r²SCAN+rVV10 gives WMoTe2Se2 [No. 187] a cell volume per atom of 23 Å³ per atom.
r²SCAN+rVV10 predicts that LaBiIn2Se4 [No. 10] has a cell volume per atom of 30 Å³ per atom.
r²SCAN+rVV10 gives K3NpCl6 [No. 148] a cell volume per atom of 34 Å³ per atom.
r²SCAN+U gives K3Mn(AsO4)2 [C2/m] a cell volume per atom of 15 Å³ per atom.
r2SCAN meta-GGA predicts that La2Pt3Al4Ge [No. 115] has a cell volume per atom of 20 Å³ per atom.
r2SCAN meta-GGA gives LaPuN2I [P21/m] a cell volume per atom of 24 Å³ per atom.
r²SCAN+U gives Fr3V3O8 [No. 164] a cell volume per atom of 18 Å³ per atom.
r²SCAN+rVV10 gives Cs2(OH)At [No. 11] a cell volume per atom of 35 Å³ per atom.
r2SCAN meta-GGA gives CoRh4Ga3 [No. 47] a cell volume per atom of 13 Å³ per atom.
r2SCAN meta-GGA predicts that Sc6MnCo2 [No. 71] has a cell volume per atom of 20 Å³ per atom.
r2SCAN meta-GGA gives BaNiScSe3 [No. 12] a cell volume per atom of 24 Å³ per atom.
r2SCAN meta-GGA predicts that La3Pd2Zn2Si4 [No. 71] has a cell volume per atom of 21 Å³ per atom.
r2SCAN meta-GGA gives Zr2Ru5GeSi2 [P4/mbm] a cell volume per atom of 15 Å³ per atom.
r2SCAN meta-GGA predicts that ScHf2TiN4 [No. 10] has a cell volume per atom of 11 Å³ per atom.
r²SCAN+rVV10 gives C16H20O3 [No. 2] a cell volume per atom of 8 Å³ per atom.
r²SCAN+rVV10 gives Cs4Ce3USe8 [R-3m] a cell volume per atom of 35 Å³ per atom.
r²SCAN+rVV10 gives Rb3La2YS6 [No. 12] a cell volume per atom of 29 Å³ per atom.
r²SCAN+rVV10 predicts that KLiInI3 [P21/m] has a cell volume per atom of 41 Å³ per atom.
r2SCAN meta-GGA predicts that La2Mg4PtAg [No. 38] has a cell volume per atom of 24 Å³ per atom.
r²SCAN+rVV10 gives YGa3Br6 [No. 14] a cell volume per atom of 31 Å³ per atom.
r²SCAN+rVV10 predicts that C13H9FO3 [No. 2] has a cell volume per atom of 10 Å³ per atom.
r²SCAN+rVV10 predicts that Rb3ScNp2Te6 [No. 12] has a cell volume per atom of 37 Å³ per atom.
r2SCAN meta-GGA gives CaMnSn [No. 129] a cell volume per atom of 25 Å³ per atom. In the lab, it shows a volume of 25.16 Å³/atom (diffraction).
r2SCAN meta-GGA predicts that NaLi2LaP2 [No. 164] has a cell volume per atom of 19 Å³ per atom.
r2SCAN meta-GGA predicts that Ta2Ga3Al4 [C2/m] has a cell volume per atom of 16 Å³ per atom.
r2SCAN meta-GGA gives La6PtO12 [No. 148] a cell volume per atom of 16 Å³ per atom.
r²SCAN+rVV10 gives KGaCl3 [No. 14] a cell volume per atom of 29 Å³ per atom.
r²SCAN+rVV10 gives Ac2SnAt2 [No. 166] a cell volume per atom of 46 Å³ per atom.
r2SCAN meta-GGA predicts that Ti3Ge [No. 139] has a cell volume per atom of 16 Å³ per atom.
r2SCAN meta-GGA gives YNiBi [No. 186] a cell volume per atom of 22 Å³ per atom.
r2SCAN meta-GGA gives Ta5Al [No. 65] a cell volume per atom of 18 Å³ per atom.
r2SCAN meta-GGA gives BaMg2Sn4 [No. 71] a cell volume per atom of 30 Å³ per atom.